Formula & Space group & Case & Theory & Volume [Å³/atom] & measured \\
\hline
Mg3YLu2Rh2Au & Amm2 & - & r2SCAN & 20.5 & - \\
B1 Ce1 Ir3 & Pm-3m & -1.6% (001) biaxial strain & PBEsol & 14.8 & - \\
Co1 F6 Ga1 & R-3 & - & PBEsol & 11.8 & - \\
μ-Nb7Ni6 & - & at 10 gigapascals & r2SCAN & 13.7 & - \\
ordered Sn0.2Ge0.8Se & Immm & +2% axial strain in the [001] direction & PBEsol & 22.7 & - \\
Al3 As5 In3 Sb1 & P3m1 & - & MS-B86bl & 27.1 & - \\
F1 H1 Mg1 & Cmmm & - & PET-MAD-S 1.6 (machine-learned potential) & 10.6 & - \\
Ge1 P4 Sn1 Zn2 & P1 & - & HSE06 & 21.4 & - \\
Cd1 Hf1 Mg2 & P4/mmm & - & HSE12+SOC & 21.0 & - \\
As3 Ge1 In1 Zn1 & Cm & - & PBEsol & 24.3 & - \\
Ag1 Cl3 K1 & C2/c & - & PBEsol & 27.7 & - \\
Ga4 In1 P3 Sb2 & Imm2 & - & N12 & 24.1 & - \\
Cd1 Pb1 S4 Tl2 & P4/nbm & - & SevenNet-0 (machine-learned potential) & 26.6 & - \\
C10H12N2O8S2 & P-1 & at 0.5 gigapascals & r²SCAN+rVV10 & 9.7 & C10H12N2O8S2 (P-1) at ambient pressure: volume 10.53 Å³/atom (diffraction) \\
HfFe2 & Fd-3m & - & PET-OMat-S (machine-learned potential) & 14.0 & - \\
Li6 Si1 & R-3m & - & r2SCAN & 16.6 & - \\
Al2 Co1 Cu2 Nb1 & Pmma & - & PET-MAD-S 1.6 (machine-learned potential) & 13.1 & - \\
Ag2 Au1 Sb4 & C2/m & - & HSE12s & 24.9 & - \\
TiFe2Ga & P4/mmm & - & rVV10 & 12.6 & TiFe2Ga (Fm-3m): volume 12.54 Å³/atom (diffraction) \\
Ca3 Ge1 O1 & Imma & +1.5% axial strain in the [010] direction & HSE06 & 21.2 & unstrained Ca3 Ge1 O1 (Pm-3m): volume 21.14 Å³/atom (diffraction) \\
InS2 & P-3m1 & - & HSE06 & 20.8 & - \\
ZrTi2N3 & I4/mmm & -1.5% uniaxial strain along [110] & PET-OMAD-S (machine-learned potential) & 10.2 & - \\
C6H5PO3 & P21/m & at 1 gigapascals & r²SCAN+D3(BJ) & 10.0 & - \\
skutterudite LaRu4Sb12 & - & +0.75% axial strain in the [001] direction & PBEsol & 23.5 & - \\
Ca1 Ir1 La1 Pt1 & Amm2 & - & PET-OMat-S (machine-learned potential) & 23.9 & - \\
1T-NbTe2 & P-3m1 & - & vdW-DF3-opt2 & 26.6 & NbTe2 (C2/m): volume 26.20 Å³/atom (diffraction) \\
Al2 As6 B1 Ga1 In2 & P1 & P1-type order, 60% pairs of dissimilar atoms & PET-OMAD-S+D3(BJ) (machine-learned potential) & 22.0 & - \\
Co2IrSi2 & P3m1 & - & PBEsol & 13.1 & - \\
Pb1 Se8 Sr1 W2 & I-4 & - & PBEsol & 28.3 & - \\
ordered InAs0.875Sb0.125 & R3 & - & LDA & 25.6 & - \\
Ge4SSe2Te & I-4m2 & - & r2SCAN & 22.7 & - \\
Bi1 F1 Te1 & P3m1 & - & rev-vdW-DF2 & 25.0 & - \\